Computed values

Q: What does PBEsol+DMFT give for CrSi (space group P4/nmm, No. 129)?
A: The maximum PM-phase persistent d-shell moment is 0.112 μB, the maximum instantaneous local moment of a d shell is 1.882 μB and the quasiparticle mass enhancement 1/Z is 1.218.

Task: estimate the DFT-r2SCAN result for SrCa3Pd4P4 (space group Pmm2, No. 25).
Answer: density of states N(E) averaged over approximately E_F ± 0.4 eV 0.399 states/eV per atom, Poisson's ratio (Voigt–Reuss–Hill average) 0.319, speed of sound (longitudinal, polycrystalline) 5.067 km s⁻¹, polycrystalline transverse sound velocity 2.611 km s⁻¹ and Debye temperature from elastic constants 318.4 K

Q: What does DFT-PBEsol give for PtAu2(11-20) surface (space group P-3m1, No. 164) (5.7 Å slab)?
A: The density of states N(E) averaged over approximately E_F ± 0.2 eV is 0.604 states/eV per atom.

Q: What does DFT-r2SCAN give for CaNbO3 (space group R3c, No. 161)?
A: The formation energy is -3.0 eV/atom.

Task: estimate the DFT-r2SCAN result for ordered Ta0.25Nb0.75Zn3 (space group P-6m2, No. 187) (remark: doubtful: the cell and its end members may not have kept one structure).
Answer: formation energy referenced to the P-6m2 phases of TaZn3 and NbZn3 1.592 meV per atom

Q: What does MACE-MPA-0 (machine-learned potential) give for Ti3Zn2Ga (space group Cmmm, No. 65)?
A: The formation energy is -0.3 eV/atom.

Task: estimate the PET-OMat-S (machine-learned potential) result for Hf2Sb(001) surface (space group I4/mmm, No. 139) (18.9 Å slab).
Answer: E_surf 1.9 J m-2

Q: What does HSEsol give for a (0001) thin film of LaBr3 (thickness ≈ 11 Å, I substituted for the outermost Br)?
A: The theoretical E_g^dir is 3.893 eV.

Task: estimate the HLE16 result for a neutral Ga-on-In antisite (site 2 of 5) in In5Ga3P4As4 (space group Cm) (32-atom cell).
Answer: theoretical largest gap near E_F 0.626 eV and theoretical gap between the highest occupied and lowest unoccupied levels 0.626 eV

Task: estimate the DFT-r2SCAN result for neutral Vac_{Co} (site 2 of 2) in Co2NiCu (space group I-4m2, No. 119) (vs. pure elements, 32 atoms/cell).
Answer: E_f 1.6 eV

Q: What does SevenNet-0 (machine-learned potential) give for As_{Te} (next to 1 Cd and 3 Hg) in Cd3Hg2SeTe4 (space group R3m, No. 160) (1-in-16 replacement)?
A: The substitution energy E_sub is 0.6 eV.

Q: What does rev-vdW-DF2 give for Ge_{Ga} in Ga2Al4AsSb5 (space group Pmm2, No. 25) (1-in-8 replacement) (remark: doubtful: it includes the strain energy of another functional's geometry)?
A: The substitution energy E_sub is 0.9 eV.

Q: What does DFT-PBEsol give for Cs6BiSbTe6 (space group R3m)?
A: The formation energy is -0.8 eV/atom.

Task: estimate the DFT-r2SCAN result for D019 MoIr3(0001) surface (6.6 Å slab).
Answer: WF 5.4 eV

Task: estimate the DFT-PBEsol result for RbAuS2(100) surface (space group Cmcm, No. 63) (11.4 Å slab).
Answer: E_vac − E_VBM 4.3 eV

Task: estimate the PET-OMAD-S (machine-learned potential) result for neutral Y_{Au} in Y2Rh3Au (space group R-3m, No. 166) (vs. pure elements, 24 atoms/cell).
Answer: E_f 1.2 eV

Q: What does DFT-HSE06 give for Au_{Cu} in delafossite ScCuO2 (space group R-3m, No. 166) (doped with 25% gold)?
A: The theoretical largest gap near E_F is 3.359 eV and the theoretical gap between the highest occupied and lowest unoccupied levels is 3.359 eV.
As measured, undoped ScCuO2 (3-layer polytype, R-3m) has an optical gap of 3.88 eV (powder, UV-vis absorption spectra).

Q: What does PBEsol+DMFT give for Heusler MgNi2In(110) surface (4.3 Å slab)?
A: The maximum PM-phase persistent d-shell moment is 0.090 μB, the maximum instantaneous local moment of a d shell is 0.935 μB and the quasiparticle mass enhancement 1/Z is 1.418.

Task: estimate the DFT (LDA) result for neutral Vac_{Mn} in Mn2SnF6 (space group P-31m, No. 162) (vs. pure elements, 27 atoms/cell) (remark: doubtful: it includes the strain energy of another functional's geometry).
Answer: E_f 2.4 eV

Q: What does DFT (LDA) give for neutral Vac_{I} in LiH2SeI (space group Pmma, No. 51) (vs. pure elements, 40 atoms/cell) (remark: doubtful: it includes the strain energy of another functional's geometry)?
A: The E_f is 3.1 eV.

Q: What does DFT-HSE06 give for Zn_{Mn} (site 2 of 2) in Rb2Mn3O4 (space group P-1, No. 2) (1-in-12 replacement) (remark: not the ground state)?
A: The substitution energy E_sub is 0.5 eV.

Q: What does DFT-r2SCAN give for Pt2Pd3Cu (space group P4/mmm, No. 123)?
A: The theoretical bandgap is 0.0 eV.

Task: estimate the mBEEF result for a sheet of Hf3S2Se2Te2 (space group C2) (2 layers).
Answer: EA 5.2 eV

Q: What does PET-MAD-S 1.6 (machine-learned potential) give for TaNbWRu (space group F-43m)?
A: The bulk modulus B is 192 GPa.